* V2Pt2Se5Te3 in P3m1, alternating spin-up and spin-down (0001) planes: rev-vdW-DF2 magnetic moment 0.00 μB per atom
* Ca6MoW3O18 in R3: MS0 calculated smallest valence-to-conduction band gap at the same k-point 3.446 eV
* CaS2C2O6F6 in R-3: rev-vdW-DF2 (remark: doubtful) hole effective mass mh* harmonically averaged over directions 5.263 m_0
* Cd3Be2STe4 in Cm, shear strain of +1.5% between the [010] and [100] directions: hybrid DFT (HSE06) average nearest-neighbour interatomic distance 2.476 Å, shortest Cd–X distance (X in the first shell) 2.562 Å, maximum first-shell bond length around cadmium 2.864 Å
* TaCr4Al3 in P4/mmm: hybrid DFT (HSE06) cell volume per atom 14.7 Å³ per atom
* Sr2RuS4 in I4/mmm, P = 4 GPa: revTPSS mean density of states in a window of roughly ±0.2 eV centred on EF 0.639 states/eV per atom
* CaSn2 in R-3m: WC E_form -0.54 eV atom⁻¹
* AsOF in P21, (010) plane strained biaxially by -1%: rev-vdW-DF2 a-axis length 3.962 Å, b 4.432 Å, c 5.576 Å, density 3.747 g/cm^3, average nearest-neighbour interatomic distance 1.816 Å, shortest F–X distance (X in the first shell) 1.827 Å
* RhCo6Pt in P4/mmm, -4.5% biaxial strain in the (100) plane: MACE-MPA-0 (machine-learned potential) strain energy 57.47 meV atom⁻¹, average in-plane normal stress (+ tensile, − compressive) -18.37 GPa
* Ta3Co4Ge4 in Immm: DFT (PBEsol) E_form -0.37 eV atom⁻¹
* AgMnTiS4 in Imma, +1.5% biaxial strain in the (001) plane: DFT (PBEsol) cell volume per atom 18.4 Å³ per atom
* Ba3Ta2CrO9 in C2/m: PBE+U magnetic moment 0.27 μB per atom
* ScNbN2 in P3m1: revTPSS (remark: doubtful: it includes the strain energy of another functional's geometry) E_form -1.45 eV atom⁻¹
* Ba2FePbO6 in Fm-3m, P = 6 GPa: DFT (PBEsol) (remark: not the ground state) cell volume per atom 13.2 Å³ per atom
* Nb2NiAl3 in P63/mmc, (10-10) plane strained biaxially by -2.4%: MVS mean density of states in a window of roughly ±0.4 eV centred on EF 0.444 states/eV per atom
* Co2CuIn2 in I4/mmm: PET-OMat-S (machine-learned potential) (remark: without LO-TO splitting) highest optical phonon frequency at Γ 208 cm^-1
* PuSn3 in Pm-3m: SCAN+rVV10 (remark: not the ground state) magnetic moment 1.39 μB per atom
* C2F3N in P21/c, P = 1.5 GPa: r²SCAN+D3(BJ)+SOC cell volume per atom 12.6 Å³ per atom
* HfZrTi6Mn4 in I4/mmm, at 10 GPa: DFT (r2SCAN) cell volume per atom 14.4 Å³ per atom
* Fe3Ir2PdNi6 in Pmm2, (001) plane strained biaxially by -2.4%: hybrid DFT (HSE06) magnetic moment 1.38 μB per atom
* BaCdAsF in P4/nmm, uniaxially strained by -1.5% along [001]: DFT (PBEsol) (remark: without LO-TO splitting) highest optical phonon frequency at Γ 253 cm^-1
* GaAl4PAs4 in Imm2: r²SCAN-L E_form -0.59 eV atom⁻¹
* Cu7Sn in Fm-3m: DFT (LDA) mean density of states in a window of roughly ±0.2 eV centred on EF 0.300 states/eV per atom
* KAlO2 in Pbca, (001) plane strained biaxially by -1.6%: DFT (LDA) cell volume per atom 13.3 Å³ per atom [experiment: unstrained KAlO2 (Pbca): volume = 14.35 Å³/atom (diffraction)]